{"compound": "rock-salt SnTe", "space_group": "Fm-3m", "lab value": "volume = 31.11 Å³/atom (diffraction)", "method": "DFT (PBE)", "average volume per atom [Å^3/atom]": 32.8}
{"compound": "Hf₃Ti₃N₄", "space_group": "R32, no. 155", "system": "at 4 GPa", "method": "r2SCAN meta-GGA", "average volume per atom [Å^3/atom]": 12.3}
{"compound": "BeBrCl", "space_group": "Pbam, no. 55", "system": "-3% strain applied along the [001] axis", "method": "PBE+D3(BJ)", "distance from bromine to the furthest atom in its first coordination sphere [Å]": 2.179, "avg. transverse strain ε_T [%]": 0.631}
{"compound": "W₂MoO₉", "space_group": "P-3m1, no. 164", "system": "+2.4% isotropic strain within the (0001) plane", "method": "DFT (PBE)", "average volume per atom [Å^3/atom]": 14.3}
{"compound": "Pb₃P₂As₄Cl₄", "space_group": "P3m1, no. 156", "method": "DFT-LDA", "average volume per atom [Å^3/atom]": 24.1}
{"compound": "HfZrO₄", "system": "2D sheet, ΔL/L_0 = +2% along the in-plane direction orthogonal to a shortest lattice vector, other dimensions clamped", "method": "DFT (PBEsol)", "remark": "without LO-TO splitting", "ω_max(Γ) [cm⁻¹]": 630}
{"compound": "Ge₇C", "space_group": "P3m1, no. 156", "system": "+1.6% isotropic strain within the (0001) plane", "method": "r2SCAN meta-GGA", "strain energy E_s [meV per atom]": 5.932, "average in-plane stress (σ_xx + σ_yy)/2 (tensile > 0) [GPa]": 2.997}
{"compound": "A15 V₃Sn", "method": "DFT (PBEsol)", "density of states within about 0.2 eV of the Fermi energy [states/eV per atom]": 1.620}
{"compound": "Pd₅Ni₃", "space_group": "Cmm2, no. 35", "method": "WC", "density of states within about 0.2 eV of the Fermi energy [states/eV per atom]": 1.645, "electron spin polarization in an energy window around E_F [%]": -75.20, "maximum spin magnetic moment on a single atom [μ_B]": 0.927}
{"compound": "TiTaTe₄", "space_group": "P-3m1, no. 164", "method": "PBE+D3(BJ)", "density of states within about 0.2 eV of the Fermi energy [states/eV per atom]": 0.593}
{"compound": "CuInSSe", "space_group": "R3m, no. 160", "method": "PET-OMat-S (machine-learned potential)", "average volume per atom [Å^3/atom]": 19.3}
{"compound": "SnGe", "space_group": "I-4m2, no. 119", "method": "DFT (PBEsol)", "density of states within about 0.2 eV of the Fermi energy [states/eV per atom]": 0.430, "mean Fermi speed [10⁵ m/s]": 12.54}
{"compound": "BaFe2TiO6", "space_group": "R3", "system": "+2% uniaxial strain along [0001]", "method": "SCAN", "remark": "doubtful", "conduction-band effective mass [m_0]": 5.92}
{"compound": "LaSbO3", "space_group": "P21/m", "system": "on the lattice of LaAsO3", "method": "RPBE", "theoretical smallest direct gap [eV]": 1.348}
{"compound": "Nb₂O₅", "space_group": "Pbam, no. 55", "system": "+1.5% isotropic strain within the (010) plane", "lab value": "unstrained Nb2O5 (amorphous): band gap = 3.4 eV", "method": "HSE06@PBE", "theoretical bandgap energy [eV]": 4.24}
{"compound": "CoMo", "space_group": "P-6m2", "method": "DFT (PBE)", "theoretical density [g cm⁻³]": 9.696, "average nearest-neighbour interatomic distance [Å]": 2.619, "unit cell dimension a [Å]": 2.697, "c [Å]": 4.212, "⟨d_NN⟩ (Mo site, 12-fold coordination) [Å]": 2.658}